r2SCAN predicts that lithium lutetium fluoride (space group I4₁/amd) (remark: without LO-TO splitting) has a highest phonon wavenumber at q = 0 (without LO–TO splitting) of 655 cm-1.
r2SCAN+rVV10 gives SrHfSnS4 (space group Pnma) a ΔHf of -1.64 eV per atom.
r2SCAN gives C14 Laves phase TbRe₂ a bulk modulus K of 213 GPa.
PBEsol predicts that Mg₃BN (space group P3̄m1) has a volume of 13.9 Å³/atom.
r2SCAN predicts that CaPd2In (space group Fm-3m) has a modulus of rigidity (G) of 25 GPa and an E of 68 GPa.
r2SCAN+rVV10 gives the (110) surface of Zr2Co2SnTe (space group I-42d) (no spin) a surface energy γ of 2.04 J/m².
r2SCAN+D4 gives the (01-15) surface of GeBr2 (space group R-3m) (remark: perhaps lowered by a distortion) a surface energy γ of 0.11 J/m².
Boltzmann transport at a constant relaxation time (r2SCAN's bands fitted to HSE06's, with spin-orbit coupling) gives La₂BiO₂ (space group Cmce) (temperature: 300, bands: hse06) an intrinsic (undoped) thermoelectric power at 300 K of 272 μV K⁻¹.
r2SCAN+rVV10 predicts that Ba4Bi3HgO12 (space group R-3c) has a crystallographic density Dx of 8.19 g/cm³, a formation energy with respect to competing phases of -32 meV per atom, an E_coh per atom of 4.53 eV per atom and an electronic density of states at the Fermi level N(EF) of 0.06 per eV per atom.
r2SCAN gives Zr₆AsS₄ (space group C2/m) a crystallographic density Dx of 5.87 g/cm³, a formation energy with respect to competing phases of 232 meV per atom, an E_coh per atom of 5.85 eV per atom and an electronic density of states at the Fermi level N(EF) of 0.56 per eV per atom.
r2SCAN gives InTaCl₃ (space group R3) a ΔHf of -1.21 eV per atom.
Eliashberg theory (on r2SCAN's linear response, with PBEsol's spin-orbit correction) gives Mg₄Pt₇Ga₆ (space group Im3̄m) a λ⟨ω²⟩ (r2SCAN, with any SOC correction) of 110 meV² and an electron-phonon-coupling-weighted log-average phonon energy of 12.4 meV.
r2SCAN gives a mercurous tungstate(102) slab (space group P2₁/c) a surface energy γ of 0.19 J/m².
HSE06 predicts that MgBe₂N₂ (space group P3̄m1) has a theoretical direct band gap of 6.63 eV, a crystallographic density Dx of 3.11 g/cm³ and a formation energy with respect to competing phases of -96 meV per atom.
r2SCAN+rVV10, for one domain at 0 K gives K2LiTaSe2S2 (space group Fmm2) an absolute c-axis piezoelectric strain coefficient d33 of 0.6 pC/N.
r2SCAN predicts that Cs2Cu3SnF12 (space group P21/c) has a total magnetic moment per atom of 0.00 μB/atom.
AMSET without the carriers' screening of phonons (r2SCAN's bands fitted to HSE06's, with spin-orbit coupling) predicts that Nb₂SiTe₄ (space group P2₁/c) (temperature: 600, bands: hse06, carriers: electrons, doping: 19) has an electron mobility at 600 K (AMSET) of 251 cm² V⁻¹ s⁻¹, a μe (AMSET, 600 K, second-best axis) of 259 cm² V⁻¹ s⁻¹, a polar optical phonon (POP) fraction of intrinsic electron scattering at 600 K of 85 %, a 1/τ_POP (electrons, pure crystal, 600 K) of 13.3 per ps, a μe (n = 10¹⁹ cm⁻³, 600 K, AMSET) of 139 cm² V⁻¹ s⁻¹ and an n-type electrical conductivity from AMSET at a carrier density of 10¹⁹ cm⁻³ and T = 600 K of 243 S/cm.
r2SCAN gives Na₁₁LiAl₄F₂₄ (space group R3̄) a volume of 11.4 Å³/atom.
r2SCAN+rVV10 gives Er₅Ga₃ (space group P6₃/mcm) (remark: 4f moments left out) a total magnetic moment per atom of 0.10 μB/atom.
strained cells' levels (r2SCAN, without spin-orbit coupling) gives MgCd4Te5 (space group I-4m2) a deformation potential constant for holes of 1.8 eV.
HSE06 predicts that o-zirconium(IV) nitride has a theoretical bandgap of 2.01 eV. Experimentally, it has a band gap of 1.8 eV (optical absorption).
phonons alone in r2SCAN, at 300 K predicts that ScSiSe (space group P4/nmm) (spin-orbit: if heavy) has a phonon contribution to the electrical resistivity at 300 K at the r2SCAN level, with any spin-orbit coupling (SOC) correction included of 23.62 μΩ·cm and an electron λ_mfp (300 K, r2SCAN, any SOC correction applied) of 7.1 nm.
r2SCAN predicts that a LiGe(110) slab (space group P4/mmm) has a surface energy γ of 0.56 J/m².
r2SCAN gives a Ba₃Y₄O₉(112̄6) slab (space group R3) a surface energy γ of 1.09 J/m².
r2SCAN gives MgTiAs₂O₆ (space group P3m1) a total magnetic moment per atom of 0.00 μB/atom.
r2SCAN predicts that HfW₆O₁₂ (space group R3̄) has a ΔHf of -2.13 eV per atom.
r2SCAN gives an AgInTeSe(101) slab (space group I2₁2₁2₁) a surface energy γ of 0.28 J/m².
r2SCAN+rVV10 predicts that Mg2Be8Se7S3 (space group P-4m2) has a ΔHf of -1.09 eV per atom.
Boltzmann equation in r2SCAN+rVV10 predicts that BiRhSe (space group P2₁3) (temperature: 300) has a BTE-calculated mean phonon thermal conductivity κph at 300 K using the r²SCAN functional of 12.07 W/m·K, a lattice thermal conductivity along the least conductive direction at 300 K (BTE, r2SCAN) of 12.07 W/m·K, a max-to-min anisotropy ratio of the phonon thermal conductivity at 300 K from r²SCAN BTE calculations of 1.00, a ⟨Γ/ω⟩ (phonon BTE, r2SCAN, 300 K) of 0.31 % and a coherence fraction κC/(κP + κC) at 300 K from r2SCAN BTE calculations of 0.58 %.
r2SCAN gives ErHgGa (space group P6₃mc) a ΔHf of -0.63 eV per atom.
r2SCAN gives the (031) surface of Ca3Pd (space group Pnma) a WF of 2.84 eV.
r2SCAN+rVV10 predicts that Y₂BiTe (space group P6₃/mmc) has a theoretical bandgap of 0.00 eV.